ZrHfPbBaO6 [No. 47] by HSEsol → theoretical energy band gap 4.6 eV
chalcopyrite magnesium silicon nitride by HSE06@PBE → theoretical energy band gap 4.8 eV [measured: MgSiN2 (Pna21): band gap = 5.6 eV (X-ray emission and absorption)]
rock-salt tin monotelluride(001) slab, 15.7 Å thick by HSE → theoretical energy band gap 0.4 eV [measured: bulk SnTe (Fm-3m): band gap = 0.3 eV (0 K)]
bct tin(001) slab [No. 139], 10.5 Å thick by PBE+SOC → theoretical energy band gap 0.0 eV [measured: bulk Sn (α): band gap = 0.0 eV (0 K, direct)]
rock-salt calcium selenide by r²SCAN → theoretical energy band gap 2.5 eV [measured: band gap = 3.85 eV]
ZnMgTe2 [No. 156] by HSE06@PBE → theoretical energy band gap 2.2 eV
PdCs2F6(110) slab [No. 225], 6.3 Å thick by GGA-PBE → theoretical energy band gap 2.3 eV
Mo2WS4Te2, sheet by HSE → theoretical energy band gap 2.1 eV
2H-copper(I) aluminate by HSE → theoretical energy band gap 3.3 eV
Sn2SeS3 [No. 164] by PBE+D3(BJ) → theoretical energy band gap 1.0 eV
CsSrI2Cl [Pm] by HSE06@PBE → theoretical energy band gap 4.8 eV
MgZrN2 [R-3m], (11-20) surface, 4.8 Å film by rVV10 → theoretical energy band gap 0.0 eV
Ni3RuN(010) slab [No. 12], 8.9 Å thick by r2SCAN+rVV10 → theoretical energy band gap 0.0 eV
GaAl5Te3Se3, sheet by HSE06@PBE → theoretical energy band gap 2.5 eV
Al4InP3As2(010) slab [No. 8], 6.0 Å thick by HSE → theoretical energy band gap 1.1 eV
Al3NbTi2 [No. 164] by GGA-PBE → theoretical energy band gap 0.0 eV
Hf3Se5Te [No. 146], sheet, number of layers: 1 by HSE06@PBE → theoretical energy band gap 1.1 eV
CaNi2As2 [I4/mmm] by DFT-LDA → theoretical energy band gap 0.0 eV [measured: band gap = 0 eV (a metal, no gap)]
WTa2S6 [No. 8], sheet, number of layers: 1 by PBE+D3(BJ) → theoretical energy band gap 0.0 eV
TiZrN(100) slab [No. 31], 6.3 Å thick by DFT-LDA → theoretical energy band gap 0.0 eV
YInTeSe [R3m], (11-20) surface, 8.4 Å film by GGA-PBEsol → theoretical energy band gap 0.8 eV
YAl2InN4 [Cmmm] by GGA-PBE → theoretical energy band gap 0.8 eV
ScAlO3 (scandium aluminate) [No. 8] by r²SCAN → theoretical energy band gap 4.9 eV
Ge2SiN4 [No. 11] by GLLB-SC → theoretical energy band gap 4.3 eV
TlAuSe2(100) slab [No. 119], 9.2 Å thick by DFT-LDA → theoretical energy band gap 0.0 eV
W2SSe2Te [No. 8] by GLLB-SC → theoretical energy band gap 1.3 eV
Cs2ClI [No. 166] by PBE0@PBE → theoretical energy band gap 6.0 eV
rock-salt lead(II) selenide [No. 225] by GW (G0W0 from PBEsol) → theoretical energy band gap 0.7 eV [measured: band gap = 0.26 eV (295 K, optical absorption edge)]
In3Lu(111) slab [No. 221], 10.4 Å thick by GGA-PBEsol → theoretical energy band gap 0.0 eV [measured: bulk In3Lu (Pm-3m): band gap = 0 eV (a metal, no gap)]
SnSeS [Imma] by r²SCAN → theoretical energy band gap 0.6 eV [measured: SnSeS (alloy, P-3m1): band gap = 1.59 eV (nanostructure, diffuse reflectance)]
AlGaO3(0001) slab [No. 148], 8.9 Å thick by HSE06@PBE → theoretical energy band gap 5.2 eV [measured: AlGaO3 (alloy, R-3c): band gap = 6.45 eV (film, XPS energy-loss onset)]
Cd2SeTe(11-20) slab [No. 156], 6.7 Å thick by GGA-PBEsol → theoretical energy band gap 1.7 eV